DFT results

According to HSE06, Sn2PbGeSe2Te2 (space group Pm) has a theoretical band gap E$_g$ of 0.63 eV.
According to HSE06, Br6 Ga1 Rb2 Y1 (space group R$\bar{3}$, no. 148) (lattice parameters set to Rb$_2$ScGaBr$_6$ values) (remark: without LO-TO splitting) has an ω$_{max}$(Γ) of 190 cm⁻¹.
At the mTASK level, N1 O1 Ta1 (space group C2/m, no. 12) ((100)-plane biaxial strain: +1.2%) shows a theoretical smallest direct gap of 3.313 eV. In experiments on unstrained N1 O1 Ta1 (C2/m), the smallest direct gap is 2.59 eV (powder, optical).
At the HSE06 level, Ni1 Rh2 (space group I4/mmm, no. 139) shows a mean atomic volume of 12.6 Å³/atom.
At the PBEsol level, Au4 Ba5 Sr3 (space group Cm, no. 8) shows a mean atomic volume of 44.5 Å³/atom.
According to PBEsol, Al2 N1 P1 (space group P3m1, no. 156) ((0001)-plane biaxial strain: +0.5%) (remark: without LO-TO splitting) has an ω$_{max}$(Γ) of 721 cm⁻¹.
According to DD-r2SCANH, 2H-CuAlO$_2$ has a theoretical band gap E$_g$ of 3.83 eV.
At the HISS+SOC level, At5 Cs2 Li3 (space group C2/m, no. 12) ((100) in-plane biaxial strain of +3.6%, no out-of-plane cell relaxation) shows a theoretical band gap E$_g$ of 3.06 eV.